HSE predicts that Sr2TeSeV4O16 (C2/m) (at 6 GPa) has a computed band gap of 2.07 eV. PBEsol+D3(BJ) predicts that Cu2HPS4 (P1) has a computed band gap of 1.31 eV. GGA-PBEsol predicts that WAs (Pnma) (+3% biaxial strain in the (001) plane, other dimensions held) has a computed band gap of 0.00 eV. GGA-PBEsol gives Al2Ga2N2PAs (Pm) a computed band gap of 0.00 eV. Experimentally, MoO3 (α) has a band gap of 3.0 eV (approximate, reported values vary from 2.7 to 3.2 eV). HSE predicts that MoO3 (molybdenum(VI) oxide) (P6/mmm) has a computed band gap of 0.00 eV. LDA+SOC gives V2Cr2Al5 (Immm) a computed band gap of 0.00 eV. r²SCAN predicts that Li3SbSe4 (I4/mmm) has a computed band gap of 0.00 eV. HSE12s gives Al5P4As (R-3m) a computed band gap of 0.00 eV. r2SCAN+SOC gives Ti4GaSiC2 (P-6m2) a computed band gap of 0.00 eV. HSE gives Ga2Al5Sb7 (R3m) (+2% biaxial strain in the (0001) plane) a computed band gap of 0.85 eV. evGW0@r2SCAN gives ZrAs2O6F2 (P-3m1) (+2.4% uniaxial strain along [0001]) a computed band gap of 7.37 eV. DD-r2SCANH+SOC predicts that C5F3BrOS (P21/c) has a computed band gap of 6.06 eV. Measurements on P3N5 (amorphous) find an optical gap of 5.1 eV (film, approximate value). HSE predicts that α-triphosphorus pentanitride (C2/c) has a computed band gap of 5.12 eV. LDA+U gives Cd5ZnSSe5 (P3m1) a computed band gap of 0.37 eV. HSE predicts that Hf3Cr2C2N3 (I4mm) has a computed band gap of 0.00 eV. LDA (VWN) predicts that Mg2HgBeTe4 (P3m1) has a computed band gap of 0.68 eV. In experiments on unstrained CdZnSe2 (alloy, F-43m), the band gap is 2.1 eV (experimental value quoted from Adachi's 2009 compilation). GGA-PBEsol gives CdZnSe2 (P3m1) (-3.6% biaxial strain in the (0001) plane) a computed band gap of 0.50 eV. AM05 predicts that MoPt2 (Immm) has a computed band gap of 0.00 eV. revTPSS predicts that Sr2HfNbSe6 (P4/mmm) has a computed band gap of 0.00 eV. HSE gives WAs2 (tungsten diarsenide) (C2/m) (+0.8% biaxial strain in the (001) plane) a computed band gap of 0.00 eV. DD-r2SCANH gives LiAgBa2Te2F2 (P-4m2) a computed band gap of 3.53 eV. GGA-PBEsol predicts that zircon-type LuCrO4 (spins ferromagnetic) has a computed band gap of 0.00 eV. HSE gives Pd2AuAl (P4/mmm) a computed band gap of 0.00 eV. DD-PBE0 gives monoclinic benzene (C6H6) (P21/c) (+3% biaxial strain in the (001) plane) a computed band gap of 7.07 eV.